{"formula": "Ga4B2P5Sb", "sg": "P3m1", "case": "point defect Zn_{Ga} (site 2 of 4), 1 in 16", "xc": "PBE", "lattice constant a [Å]": 3.728, "lattice constant c [Å]": 18.79, "mean distance from the doped site to its 4 nearest neighbours [Å]": 2.307, "change in volume per atom [%]": -0.205}
{"formula": "anatase HfO2", "xc": "PBE", "lattice constant a [Å]": 4.030, "lattice constant c [Å]": 10.62, "density [g/cm³]": 8.108, "mean distance to the nearest neighbour [Å]": 2.078, "shortest distance between two atoms [Å]": 2.078, "experimental value": "HfO2 (tetragonal, P42/nmc): density 10.01 g/cm³ (theoretical density)"}
{"formula": "FeAlF5", "sg": "Immm", "xc": "PBE", "lattice constant a [Å]": 3.616, "lattice constant b [Å]": 6.314, "lattice constant c [Å]": 7.525, "density [g/cm³]": 3.438, "mean distance to the nearest neighbour [Å]": 1.841, "shortest distance between two atoms [Å]": 1.808, "experimental value": "a = 3.557, b = 6.203, c = 7.429 Å (diffraction, on the paper's own axes)"}
{"formula": "Sn2S3Se", "sg": "R-3m", "case": "Sb substituting for Sn (next to 6 S), 6.25% Sb", "xc": "r2SCAN", "lattice constant a [Å]": 7.519, "lattice constant c [Å]": 18.02}
{"formula": "In6PAs3Sb2", "sg": "P3m1", "case": "Hg substituting for In (site 1 of 6), 16.7% Hg", "xc": "PBE", "lattice constant a [Å]": 4.039, "lattice constant c [Å]": 21.14, "mean distance from the doped site to its 6 nearest neighbours [Å]": 2.946, "change in volume per atom [%]": -0.836}
{"formula": "PtMnCu2S4", "sg": "Fmm2", "xc": "PBEsol", "lattice constant a [Å]": 7.316, "lattice constant b [Å]": 7.529, "lattice constant c [Å]": 10.06, "density [g/cm³]": 6.056, "mean distance to the nearest neighbour [Å]": 2.192, "mean distance from Pt to its 4 nearest neighbours [Å]": 2.328}
{"formula": "Cd2SSe", "sg": "P3m1", "xc": "PBE", "lattice constant a [Å]": 4.292, "lattice constant c [Å]": 28.01}
{"formula": "4H diamond (C)", "sg": "P6_3/mmc", "xc": "r2SCAN", "lattice constant a [Å]": 2.512, "lattice constant c [Å]": 8.287, "density [g/cm³]": 3.523, "mean distance to the nearest neighbour [Å]": 1.540, "shortest distance between two atoms other than H [Å]": 1.540, "experimental value": "C (phase not stated): density 2.26 g/cm³ (293 K)"}